First-principles data

Formula, Space group, Theory, Remark, Cell volume per atom [Å^3/atom], experiment
orthorhombic PbZr, Pnma, PET-OMAD-S (machine-learned potential), -, 23.9, -
BaSbO3, C2/m, DFT-r2SCAN, -, 15.2, -
monoclinic BiFe₂Sb₃F₁₆, Cm, DFT-PBEsol, -, 14.6, -
monoclinic BiSn₃In₄Au₄, Pm, DFT-r2SCAN, -, 25.1, -
Ga13N2, R-3m, r2SCAN+SOC, -, 19.2, -
Cs2PdNiH6, P-3m1, PET-OMat-S (machine-learned potential), -, 17.2, -
monoclinic BeMgSi₂As₂P₂, C2, DFT-r2SCAN, -, 19.9, -
HfGeO4, I41/amd, MACE-MPA-0+D3(BJ) (machine-learned potential), -, 11.7, HfGeO4 (I41/a): volume 10.34 Å³/atom (diffraction)
cubic ThCs₂I₆, Fm3̄m, DFT-r2SCAN, -, 50.1, -
Ir4P5N3, P1, DFT-r2SCAN, -, 13.0, -
orthorhombic Zn₂TeSe, Pmc2₁, Stillinger-Weber (force field), -, 25.6, -
tetragonal InCu₃, I4/mmm, PET-OMat-S (machine-learned potential), -, 14.3, -
tetragonal CdCu₂GeSe₄, -, MACE-MPA-0 (machine-learned potential), -, 24.0, -
monoclinic CuCo₆, C2/m, MACE-MPA-0 (machine-learned potential), -, 11.1, -
rhombohedral SnLu₄Ge₃O₁₄, R3̄m, DFT-PBEsol, -, 11.2, -
orthorhombic TiSe, Cmme, r2SCAN+D3(BJ), -, 18.1, TiSe (P63/mmc): volume 17.06 Å³/atom (diffraction)
tetragonal CoFe₄Zr₅, P4/mmm, EAM (force field), -, 15.7, -
orthorhombic AlRbS₂, Ama2, DFT-r2SCAN, -, 31.8, -
tetragonal InPd₄Y₅, P4/mmm, MACE-MPA-0 (machine-learned potential), -, 22.9, -
orthorhombic SnZrSSe₃, Pmn2₁, r2SCAN+D3(BJ), -, 25.6, -
Ga2Sn4BiAs, I-4, DFT-r2SCAN, -, 31.5, -
Sn3CuO4, Amm2, rVV10, -, 18.3, -
triclinic Hg₃CdBeS₅, P1, SevenNet-0 (machine-learned potential), -, 23.7, -
Rh2Pd7, P-31m, DFT-r2SCAN, -, 14.6, -
cubic InZn₃Pt₄Mg₄, P4̄3m, HISS, -, 19.4, -
orthorhombic TiHfCdO₅, Cmc2₁, DFT-r2SCAN, -, 13.4, -
tetragonal IrTaHf₂, P4/mmm, SevenNet-l3i5 (machine-learned potential), doubtful: it relaxed to a cell whose proportions differ from the given one's by over 8%, 19.0, -
NbSn2, I4/mcm, r2SCAN+rVV10, -, 22.2, NbSn2 (Fddd): volume 22.19 Å³/atom (diffraction)
tetragonal HfZrO₄, I4₁/a, DFT-PBEsol, -, 10.9, -
orthorhombic Ca₃S₅O, Imm2, HISS, -, 22.5, -
tetragonal SnS, P4/nmm, DFT-PBEsol, -, 23.7, SnS (Pnma): volume 24.19 Å³/atom (diffraction)
Y2Ni2Al3Ga, Cm, DFT-r2SCAN, -, 17.6, -